{"formula": "Ga2AlPAs2", "sg": "P3m1", "xc": "GFN1-xTB (tight binding)", "lowest optical phonon at the zone centre (negative if imaginary) [cm⁻¹]": 45.75}
{"formula": "InVO2", "sg": "R-3m", "case": "[0001], [1-100] shear strain component = +4.5%", "xc": "PBEsol+SOC", "density of states within about 0.2 eV of the Fermi level [states/eV per atom]": 0.820, "largest spin moment on one atom [μB]": 1.597, "largest orbital moment on one atom, in size [μB]": 0.048}
{"formula": "CdSbP", "sg": "P1", "xc": "PBEsol", "volume [Å³ per atom]": 26}
{"formula": "SO2", "sg": "Aea2", "xc": "HSE06+D3(BJ)", "remark": "without LO-TO splitting", "highest zone-center phonon frequency [cm⁻¹]": 1377, "observed": "highest zone-centre phonon 1322 cm⁻¹ (infrared absorption)"}
{"formula": "Sb2Se2Te", "sg": "R3m", "xc": "r2SCAN+rVV10", "theoretical smallest direct gap [eV]": 0.513}
{"formula": "Mg3Hf2TiIr3Al3", "sg": "Imm2", "xc": "PBEsol", "theoretical smallest direct gap [eV]": 1.298}
{"formula": "HfZr3Cu2", "sg": "P4mm", "case": "in the unit cell of HfZr3Au2", "xc": "HSE06", "theoretical band gap [eV]": 0.0}
{"formula": "AlGa11", "sg": "Cm", "xc": "PET-OMAD-S (machine-learned potential)", "formation energy [eV per atom]": 0.1}
{"formula": "Ba2HfSe4", "sg": "I4/mmm", "xc": "mBJ", "mean electron effective mass [electron masses]": 0.28}
{"formula": "SrMg3Ag2", "sg": "P6/mmm", "xc": "HSE06", "theoretical band gap [eV]": 0.0}
{"formula": "HfTaAl2", "sg": "Cmmm", "xc": "rev-vdW-DF2", "density of states within about 0.2 eV of the Fermi level [states/eV per atom]": 0.560, "mean Fermi velocity [10⁵ m/s]": 5.030}
{"formula": "Al2S2Se", "sg": "Imm2", "xc": "PET-OMAD-S+D3(BJ) (machine-learned potential)", "remark": "without LO-TO splitting", "highest zone-center phonon frequency [cm⁻¹]": 451}